{"compound": "AsNbO4", "space_group": "Cmmm", "method": "PW91", "computed electronic band gap [eV]": 0.4}
{"compound": "ordered Mg0.8Zn0.2O", "space_group": "R-3m", "method": "PBEsol", "ΔE_f [eV atom⁻¹]": -2.5}
{"compound": "tetragonal perovskite PbTiO3", "system": "+2% biaxial strain in the (001) plane, other dimensions held", "method": "r2SCAN", "total energy per atom referenced to zero strain [meV atom⁻¹]": 9.865, "average of the two in-plane principal stresses (tension taken as positive) [GPa]": 5.668}
{"compound": "ordered SnZr0.5Ti0.5O3", "space_group": "P4/mmm", "system": "on the lattice of Pb2ZrTiO6", "method": "PBEsol", "computed electronic band gap [eV]": 1.1}
{"compound": "Ni3ZnTa2O9", "space_group": "P3c1", "method": "PBE+U", "net magnetization [μB/atom]": 0.0}
{"compound": "Hg2Sb2Te5", "space_group": "P-3m1", "system": "P-3m1 order with 43% unlike pairs", "method": "PET-MAD-S 1.6 (machine-learned potential)", "atomic volume [Å³ per atom]": 32}
{"compound": "Pt2NiPdGe2Si2", "space_group": "Pm", "system": "+4.5% shear strain between [100] and [001]", "method": "PBEsol", "average nearest-neighbor distance ⟨d_NN⟩ [angstrom]": 2.397, "minimum distance from Ge to its nearest neighbors [angstrom]": 2.388, "largest Ge–ligand distance in the first coordination shell [angstrom]": 2.634}
{"compound": "ordered Ge0.0625Si0.9375", "space_group": "Amm2", "system": "-1.6% biaxial strain in the (010) plane", "method": "PBEsol", "total energy per atom referenced to zero strain [meV atom⁻¹]": 6.648, "average of the two in-plane principal stresses (tension taken as positive) [GPa]": -3.319}
{"compound": "ScYN2", "space_group": "P3m1", "method": "PBE", "low-frequency dielectric constant": 17}
{"compound": "NbSi6C7", "space_group": "R3m", "method": "MACE-MPA-0 (machine-learned potential)", "wavenumber of the lowest-lying optical phonon at the Brillouin zone centre (negative if imaginary) [1/cm]": 82.24}
{"compound": "Ga5Al2P2As5", "space_group": "R3m", "method": "PBE", "atomic volume [Å³ per atom]": 23}
{"compound": "In5Ga3Te3Se5", "space_group": "Cm", "system": "-1% uniaxial strain along [010]", "method": "PBE+D3(BJ)", "atomic volume [Å³ per atom]": 29}
{"compound": "AgGaSeTe", "space_group": "Cc", "system": "-2.4% biaxial strain in the (001) plane", "method": "GLLB-SC", "direction-averaged hole mass m_h (harmonic mean) [m_e]": 0.167}
{"compound": "B2 RuAl", "space_group": "Pm-3m", "method": "PBE", "near-Fermi-level density of states (DOS, window half-width ≈ 0.2 eV) [states/eV per atom]": 0.808, "⟨v_F⟩ [10⁵ m/s]": 5.500}
{"compound": "SiGeN2O", "space_group": "P21", "method": "r2SCAN", "remark": "doubtful", "direction-averaged hole mass m_h (harmonic mean) [m_e]": 2.075}
{"compound": "Fe4Co2PtNi", "space_group": "Amm2", "method": "LAK", "remark": "doubtful: it includes the strain energy of another functional's geometry", "ΔE_f [eV atom⁻¹]": -0.1}
{"compound": "K2LuCuI6", "space_group": "Fm-3m", "method": "PET-OMat-S (machine-learned potential)", "atomic volume [Å³ per atom]": 40}
{"compound": "AgInPt3O8", "space_group": "R3m", "method": "MACE-MPA-0+D3(BJ) (machine-learned potential)", "wavenumber of the lowest-lying optical phonon at the Brillouin zone centre (negative if imaginary) [1/cm]": 85.28}
{"compound": "TiSiO4", "space_group": "Cmmm", "method": "PBEsol", "ΔE_f [eV atom⁻¹]": -2.9}
{"compound": "SrAl2PbO6", "space_group": "Imm2", "system": "at 3 GPa", "method": "PBE", "lattice parameter along the a axis [angstrom]": 5.423, "lattice constant b [angstrom]": 7.587, "c lattice constant [angstrom]": 5.280, "density [g/cm3]": 6.800, "average nearest-neighbor distance ⟨d_NN⟩ [angstrom]": 1.982, "average of the 5 shortest interatomic distances from the Pb site [angstrom]": 2.249}
{"compound": "B-Ta2O5", "space_group": "C2/c", "system": "+6.75% shear strain between [001] and [010]", "method": "r²SCAN+rVV10", "computed direct gap E_g,dir [eV]": 3.776, "experiment": "unstrained Ta2O5 (Amm2): band gap 4.0 eV (powder, diffuse reflectance)"}
{"compound": "TaRuCoAl", "space_group": "P4mm", "system": "at 6 GPa", "method": "PBEsol", "near-Fermi-level density of states (DOS, window half-width ≈ 0.2 eV) [states/eV per atom]": 0.569, "⟨v_F⟩ [10⁵ m/s]": 3.374}
{"compound": "ordered In0.5Ga0.25Al0.25P", "space_group": "Cm", "method": "HSE06@PBE", "computed electronic band gap [eV]": 2.0, "experiment": "In0.5Ga0.25Al0.25P (alloy, F-43m): band gap 2.25 eV (disordered alloy, at direct-indirect crossover composition)"}
{"compound": "tetragonal Nb4N3", "system": "-0.75% biaxial strain in the (110) plane", "method": "PW91", "near-Fermi-level density of states (DOS, window half-width ≈ 0.2 eV) [states/eV per atom]": 0.407}